In the lab, Cu (Fm-3m) shows a work function of 4.7 eV (photoelectric). When the (5 0 1) surface plane of Cu (copper) (Fm-3m, No. 225) (unreconstructed (100) vicinal) is calculated with LDA on rescaled PBEsol geometries (remark: not checked against measurements), the electron work function is 4.77 eV. In experiments on Ru (hcp, P63/mmc), the work function is 4.7 eV. When the (10-15) surface of Ru (P63/mmc) (outer planes as cut: Ru/Ru/Ru/Ru at depths of 0.0/0.7/0.8/1.5 Å) is calculated with rev-vdW-DF2 (remark: not checked against measurements), the electron work function is 4.87 eV. Experiment gives NiAl (CsCl structure (B2), Pm-3m) a work function of 4.81 eV ((110) face, photoemission low-energy cutoff). When the (4 0 1) surface plane of NiAl (nickel monoaluminide) (Pm-3m, No. 221) (unreconstructed vicinal with (100) terraces ending in Al, next-to-lowest-energy edge termination in PBEsol with chemical potentials halfway between their limits, least coordinated site 6-coordinate Al, 0.5 extra Al per repeat compared with bulk and terraces) is calculated with LDA on rescaled PBEsol geometries (remark: not checked against measurements), the electron work function is 4.25 eV. In experiments on the (110) surface of Mo (Im-3m), the work function is 4.83 eV (single crystal, (110) face, field emission Fowler-Nordheim slope). When the (1 1 0) surface plane of Mo (molybdenum) (Im-3m, No. 229) (without surface reconstruction) is calculated with LDA on rescaled PBEsol geometries (remark: not checked against measurements), the electron work function is 4.85 eV.